Computed values

When orthorhombic Cu3VSe2S2 (No. 35) is calculated with r2SCAN shifted to the HSE06 gap, the refractive index in the long-wavelength limit is 2.76, the electronic contribution to the dielectric constant is 7.62, the index of refraction at 589 nm is 3.28, the birefringence in the long-wavelength limit is 0.061, the refractive-index anisotropy at 589 nm is 0.101 and the photon energy at which the direct absorption coefficient reaches 1 μm⁻¹ is 2.35 eV.
When orthorhombic BiIn2Se4I (No. 62) is calculated with r2SCAN+rVV10 shifted to the HSE06 gap, the refractive index in the long-wavelength limit is 2.91, the electronic contribution to the dielectric constant is 8.48, the index of refraction at 589 nm is 3.38, the birefringence in the long-wavelength limit is 0.157, the refractive-index anisotropy at 589 nm is 0.239 and the photon energy at which the direct absorption coefficient reaches 1 μm⁻¹ is 2.21 eV.
We ran r2SCAN shifted to the HSE06 gap on triclinic CuNbO3F (No. 2) and found that its refractive index in the long-wavelength limit is 1.97, its electronic contribution to the dielectric constant is 3.88, its index of refraction at 589 nm is 2.01, its birefringence in the long-wavelength limit is 0.247, its refractive-index anisotropy at 589 nm is 0.270 and its Abbe's number is 31.
When monoclinic TlNb2PS10 (No. 7) is calculated with r2SCAN+rVV10 shifted to the HSE06 gap, the refractive index in the long-wavelength limit is 2.59, the electronic contribution to the dielectric constant is 6.73, the index of refraction at 589 nm is 2.81, the birefringence in the long-wavelength limit is 0.180, the refractive-index anisotropy at 589 nm is 0.289 and the photon energy at which the direct absorption coefficient reaches 1 μm⁻¹ is 2.35 eV.
When orthorhombic ZnCoSnO4 (No. 74) is calculated with r2SCAN+U shifted to the HSE06 gap, the refractive index in the long-wavelength limit is 1.97, the electronic contribution to the dielectric constant is 3.87, the index of refraction at 589 nm is 2.02, the birefringence in the long-wavelength limit is 0.043, the refractive-index anisotropy at 589 nm is 0.046 and the photon energy at which the direct absorption coefficient reaches 1 μm⁻¹ is 3.61 eV.
We ran r2SCAN shifted to the HSE06 gap on rhombohedral AuRhS2 (No. 166) and found that its refractive index in the long-wavelength limit is 3.24, its electronic contribution to the dielectric constant is 10.5, its index of refraction at 589 nm is 3.81, its birefringence in the long-wavelength limit is 0.228, its refractive-index anisotropy at 589 nm is 0.476 and its photon energy at which the direct absorption coefficient reaches 1 μm⁻¹ is 2.34 eV.
We ran r2SCAN shifted to the HSE06 gap on tetragonal CsK2PaF8 (No. 119) and found that its refractive index in the long-wavelength limit is 1.49, its electronic contribution to the dielectric constant is 2.21, its index of refraction at 589 nm is 1.50, its birefringence in the long-wavelength limit is 0.003, its refractive-index anisotropy at 589 nm is 0.003 and its Abbe's number is 63.
Experimentally, MoTe2 (2H, P63/mmc) has a refractive index of 3.3 (at 1550 nm, along c, spectroscopic ellipsometry) and an electronic permittivity of 20.3 (in the basal plane, infrared reflectivity). Experimentally, MoTe2 (P63/mmc) has a size of the birefringence of 1.54 (roughly, negative, for light of 1,550 nm, by spectroscopic ellipsometry, on exfoliated multilayer flakes). When hexagonal molybdenum ditelluride (No. 187) is calculated with r2SCAN+rVV10 shifted to the HSE06 gap, the refractive index in the long-wavelength limit is 3.84, the electronic contribution to the dielectric constant is 14.8, the index of refraction at 589 nm is 4.74, the birefringence in the long-wavelength limit is 0.829, the refractive-index anisotropy at 589 nm is 0.887 and the photon energy at which the direct absorption coefficient reaches 1 μm⁻¹ is 1.44 eV.
When rhombohedral Na4Pa3NbN8 (No. 166) is calculated with r2SCAN shifted to the HSE06 gap + spin-orbit coupling, the refractive index in the long-wavelength limit is 2.58, the electronic contribution to the dielectric constant is 6.65, the index of refraction at 589 nm is 2.81, the birefringence in the long-wavelength limit is 0.547, the refractive-index anisotropy at 589 nm is 0.704 and the photon energy at which the direct absorption coefficient reaches 1 μm⁻¹ is 2.61 eV.
We ran r2SCAN+U shifted to the HSE06 gap on MnCr2VO6 (P1) and found that its refractive index in the long-wavelength limit is 2.52, its electronic contribution to the dielectric constant is 6.34, its index of refraction at 589 nm is 3.13, its birefringence in the long-wavelength limit is 0.169, its refractive-index anisotropy at 589 nm is 0.351 and its photon energy at which the direct absorption coefficient reaches 1 μm⁻¹ is 1.93 eV.
We ran r2SCAN+rVV10 shifted to the HSE06 gap on monoclinic K3Tl2AgCl6 (No. 12) and found that its refractive index in the long-wavelength limit is 1.80, its electronic contribution to the dielectric constant is 3.23, its index of refraction at 589 nm is 1.84, its birefringence in the long-wavelength limit is 0.018, its refractive-index anisotropy at 589 nm is 0.020 and its Abbe's number is 29.
We ran r2SCAN shifted to the HSE06 gap on SrZnOS (P212121) and found that its refractive index in the long-wavelength limit is 2.05, its electronic contribution to the dielectric constant is 4.22, its index of refraction at 589 nm is 2.12, its birefringence in the long-wavelength limit is 0.091, its refractive-index anisotropy at 589 nm is 0.104 and its Abbe's number is 24.